DFT results

Be₃Se₄Zn in No. 215 (+0.5% biaxial strain in the (110) plane) was studied in mTASK, where its calculated electronic band gap equals 4.40 eV.
NbMn4Mg in F-43m was studied in HSE06 hybrid DFT, where its calculated electronic band gap equals 0.00 eV.
Within r2SCAN0, ScPdP in F-43m (on the lattice of ScPdAs) is found to have a calculated electronic band gap of 1.58 eV.
Within r2SCAN meta-GGA, F₆MgSn in No. 225 (at 8 GPa) is found to have a lowest optical phonon frequency at Γ (imaginary shown as negative) of -114.6 1/cm, a direction-averaged optical dielectric constant of 1.898, an orientationally averaged refractive index in the long-wavelength limit of 1.378 and a Δn (ne − no) of 0.000.
AuGa₂La in No. 166 (-3% biaxial strain in the (0001) plane) was studied in WC, where its calculated electronic band gap equals 0.00 eV.
Within r2SCAN meta-GGA, SrCaO2 in P4/mmm is found to have an E_form of -3.08 eV atom⁻¹.
Cu₄LaPt in No. 187 was studied in r2SCAN meta-GGA, where its phonon resistivity ρph perpendicular to c at room temperature equals 29.91 uOhm cm, its phonon-induced electrical resistivity in the c direction at room temperature equals 11.73 uOhm cm, its electron-phonon coupling constant λ equals 0.295 and its electronic mean free path at room temperature equals 7.874 nm.
Measurements on O5V2 (Pmmn) find a = 11.512, b = 4.371, c = 3.564 Å (alpha, orthorhombic layered, Pmnm setting, X-ray diffraction, on the paper's own axes). α-O₅V₂ was studied in r2SCAN meta-GGA (remark: doubtful: two programs disagree under PBEsol), where its lattice constant b equals 11.52 Å, its unit-cell parameter c equals 4.373 Å and its minimum first-shell coordination distance d_min of O equals 1.573 Å.
Experimentally, unstrained MgO (periclase, Fm-3m) has a refractive index of 1.74 (visible light). Within HSE06+BSE, MgO in P42/mnm (-0.5% uniaxial strain along [110]) is found to have a real part of the complex refractive index at 589 nm with excitonic effects of 1.818.
Within WC, Mo₃Ta₂Ti in No. 35 is found to have an atomic volume of 16.3 Å³ per atom.
CdZn3Se3Te in P3m1 (-0.75% uniaxial strain along [11-20]) was studied in DFT (PBEsol), where its lowest optical phonon frequency at Γ (imaginary shown as negative) equals 26.42 1/cm.
NbPt2 in Immm (+1.6% biaxial strain in the (001) plane, other dimensions held) was studied in r2SCAN+SOC, where its mean density of states in a window of roughly ±0.2 eV centred on EF equals 0.579 states/eV per atom, its mean Fermi speed equals 5.722 10⁵ m/s, its total energy per atom referenced to zero strain equals 15.01 meV/atom and its direction-averaged in-plane stress σip (positive for tension) equals 9.063 GPa.